DFT results

According to MEAM (force field), D022 VPt3 [I4/mmm] (remark: without LO-TO splitting) has a top optical phonon of 289 cm-1.
According to PBEsol on HSE06 bands + SOC, AlBN2 [Pc] has an electron mobility at 300 K (mean over directions) of 233.9 cm²/(V s), an electron mobility at 300 K (along the stress) of 306.1 cm²/(V s) and an electron mobility at 300 K (across the stress, on average) of 197.9 cm²/(V s).
According to r²SCAN+rVV10, dinickel orthosilicate (Ni2SiO4) [Fd-3m] ((110) biaxial strain, ε = -1.6%) has a volume of 9.1 Å³/atom. Experimentally, unstrained Ni2SiO4 (Fd-3m) has a volume of 9.30 Å³/atom (296 K, diffraction).
At the DFT (r2SCAN) level, Lu3ScSe3O4 [Amm2] (at the lattice parameters of Lu3ScS3O4) (remark: doubtful) shows a long-wavelength refractive index (mean over directions) of 3.445.
At the r²SCAN+D3(BJ) level, pyrite-type GeN2 shows a static permittivity of 14.4.
At the evGW0@r²SCAN level, orthorhombic cadmium diphosphide (-1.5% strain along the [010] axis, no transverse cell relaxation) shows a computed band gap of 2.18 eV. Experimentally, unstrained CdP2 (P43212) has a band gap of 2.02 eV (single crystal, 293 K).
According to DFT (LDA), LaInS2 [Amm2] has a volume of 22.3 Å³/atom.
According to r²SCAN+rVV10, beta-diplatinum silicide has a computed band gap of 0.00 eV.
According to r²SCAN+D3(BJ)-ATM, TiZn5 [P2/m] has a volume of 14.2 Å³/atom.
According to DFT (PBEsol), Mg2ScWS3O3 [P1] (remark: without LO-TO splitting) has a top optical phonon of 886 cm-1.
According to DFT (r2SCAN), MgCd3Pd6Si2 [R3m] has an energy of formation of -0.53 eV/atom.
According to DFT (PBEsol), Y2TaVO8 [I-4m2] has a bulk modulus of 139 GPa.
According to hybrid DFT (HSE06), orthorhombic LaScO3 [Pnma] (+2.4% uniaxial strain along [010]) has a computed smallest direct gap of 5.853 eV. In the lab, unstrained LaScO3 (Pnma) shows a band gap of 6.0 eV (onset of optical conductivity).
According to r²SCAN0, Cd2Be3STe4 [R3m] has a computed smallest direct gap of 2.271 eV.
According to PET-MAD-S 1.6 (machine-learned potential), Ba2Ag2AsBi [P-6m2] has an elastic constant C44 of 24.31 GPa, a Poisson's ratio (Hill average) of 0.241, a longitudinal speed of sound in a polycrystal of 3.296 km/s, a transverse speed of sound in a polycrystal of 1.924 km/s and an elastic Debye temperature of 203.2 K.
According to HISS, Nb4B2SnP [P-6m2] has a computed band gap of 0.00 eV.
According to SevenNet-0 (machine-learned potential), Sc3Sb2Te [P-3m1] has a lowest optical phonon at the zone centre (negative if imaginary) of 65.17 cm⁻¹.
According to DFT (r2SCAN), Nb2VFe3Ir3Ni3 [P-1] (remark: doubtful) has a volume of 13.1 Å³/atom.
At the DFT (r2SCAN) level, CsRbNaAlH6 [F-43m] shows a density of 3.027 g/cm³, a mean distance to the nearest neighbour of 2.094 Å, a lattice constant a of 8.444 Å, a mean distance from Rb to its 12 nearest neighbours of 3.003 Å and a mean distance from Cs to its 12 nearest neighbours of 3.003 Å.
At the DFT (PBEsol) level, Mg2Ge2As3P [C2] shows an energy of formation of -0.24 eV/atom.
According to HSE06+D3(BJ), Re2SSeTe2 [P3m1] (remark: doubtful) has a spin polarisation near the Fermi level of 64.62 %.
According to hybrid DFT (HSE06), ordered Si0.5Ge0.5 [C2/m] (at 2 gigapascals) has a computed band gap of 1.04 eV. Measurements on Si0.5Ge0.5 (alloy, amorphous) find an optical gap of 1.43 eV (film, hydrogenated a-Si,Ge:H, about 50 at.% Ge, magnetron sputtered, Tauc plot).
According to PBE0, Al7P2As2Sb3 [R3m] has a computed smallest direct gap of 1.806 eV.
At the PET-OMat-S (machine-learned potential) level, TiNbMo2 [Pm] shows a volume of 16.5 Å³/atom.
According to HSE06+BSE, molybdic anhydride-II [P21/m] ((001) biaxial strain, ε = +4.5%) has a binding energy of the lowest direct exciton of 1.740 eV, an energy of the lowest bright exciton of 3.613 eV and a refractive index at 589 nm with excitons of 2.364. As measured, unstrained MoO3 (Pnma) has a refractive index of 2.3.
At the HSE06+D3(BJ) level, VPtSSe3 [Pm] shows a computed band gap of 0.00 eV.
According to DFT (PBEsol), InGaNAs [Pmc21] has a shear modulus (Hill average) of 41.59 GPa, a Young's modulus (Hill average) of 109.0 GPa, a Poisson's ratio (Hill average) of 0.310, a Vickers hardness (empirical estimate) of 6.280 GPa, a longitudinal speed of sound in a polycrystal of 4.968 km/s and a transverse speed of sound in a polycrystal of 2.607 km/s.
According to hybrid DFT (HSE06), Ir2PdCd3 [Cmmm] (remark: without LO-TO splitting) has a top optical phonon of 192 cm-1.
According to DFT (r2SCAN), Ga3Al2N4P [R3m] ((10-10) biaxial strain, ε = -1%) (remark: without LO-TO splitting) has a top optical phonon of 769 cm-1.
According to GW (G0W0 from r²SCAN), Al3Sb2As [Cm] has a computed smallest direct gap of 1.503 eV.
At the r²SCAN+D4 level, I3F [Cmc21] shows a mean electron mass of 0.42 m_e.
At the PET-MAD-S 1.6 (machine-learned potential) level, InSnIBr2 [C2/m] shows an energy of formation of -0.82 eV/atom.